DFT results

compound & space group & case & observed & method & calculated minimum direct band gap [eV] \\
\hline
Ge₅Si (112̄0) surface & P3m1, no. 156 & 4.0 Å thick hydrogen-passivated film & - & GGA-PBEsol & 2.016 \\
Al5P3As2 & Imm2 & (100) surface, 4.0 Å film & - & HSE06@PBE & 2.936 \\
PbCdS₂ (100) surface & Pmn2₁, no. 31 & 3.9 Å thin film & - & HSE & 2.149 \\
ST12 germanium (001) surface & - & 10.7 Å thick hydrogen-passivated film & - & HSE & 1.737 \\
β-lithium sulfate (100) surface & - & 8.1 Å thin film & - & PBE+D3(BJ) & 5.976 \\
WMoSe4 & C2/m & sheet, 2 layers & bulk WMoSe4 (alloy, P63/mmc): smallest direct gap 1.6 eV (80 K, reflectance) & HSE06@PBE & 1.819 \\
zinc-blende ZnS (110) surface & - & 13.3 Å thin film & bulk ZnS (zincblende, F-43m): band gap 3.68 eV (300 K) & HSE06@PBE & 3.564 \\
OsSnS & Pmn2₁, no. 31 & - & - & PBE0@PBE & 2.200 \\
brookite (titanium dioxide) & - & (010) surface, 4.6 Å thin film & bulk TiO2 (brookite, Pbca): band gap 3.2 eV & LDA & 3.367 \\
HfSiC2 & - & (11-20) film, about 10 Å thick (on the ordered crystal's own axes) & - & HSE & 1.680 \\
silicon nitride & - & (0001) slab, thickness of about 7 Å, with substitution of the outermost N by As & - & HSE06@PBE & 2.049 \\
cesium hexachlorogermanate (111) surface & Fm3̄m, no. 225 & 17.1 Å thin film & - & HSE06@PBE & 3.488 \\